As measured, CeMoBO6 (P21/c) has a volume of 12.64 Å³/atom (173 K, diffraction). When CeMoBO6 (P2_1/c, #14) is calculated with r²SCAN+U, the V/N is 13 Å3/atom.
We ran r²SCAN+rVV10 on LiNpSn2Cl8 (P-1, #2) and found that its Np magnetic moment is 3.68 μ_B.
We ran r²SCAN on Ti3NbNi12 (P4/mmm) and found that its Ti 3d electron count per atom (filled states) is 2.9, its barycentre of the filled part of the Ti 3d band referenced to the Fermi energy is -3.45 eV, its Nb 4d electron count per atom (filled states) is 4.4, its barycentre of the filled part of the Nb 4d band referenced to the Fermi energy is -4.05 eV, its Ni 3d electron count per atom (filled states) is 8.8 and its barycentre of the filled part of the Ni 3d band referenced to the Fermi energy is -2.88 eV.
We ran r²SCAN on TiNbPdAl (P4mm) and found that its mass density is 7.10 g/cm3.
We ran r²SCAN on TiMoB (Cmcm, #63) and found that its NN B–B separation is 1.81 Å, its shortest Ti–B distance is 2.36 Å and its shortest Mo–B distance is 2.50 Å.
When Co2Ni3Pt3 (Immm, #71) is calculated with r²SCAN, the shortest Co–Ni distance is 2.53 Å, the shortest Co–Pt distance is 2.54 Å and the shortest Ni–Pt distance is 2.59 Å.
When Ca2Ni4PtGe3 (P-4m2, #115) is calculated with r²SCAN, the DOS at E_F with SOC is 0.76 per eV per atom.
We ran r²SCAN shifted to the HSE06 gap on BaGe2F6 (C2/c, #15) and found that its index of refraction at 589 nm for light polarized perpendicular to the ab-plane is 1.64, its n_b(589 nm) is 1.68 and its refractive index n_a at 589 nm is 1.76.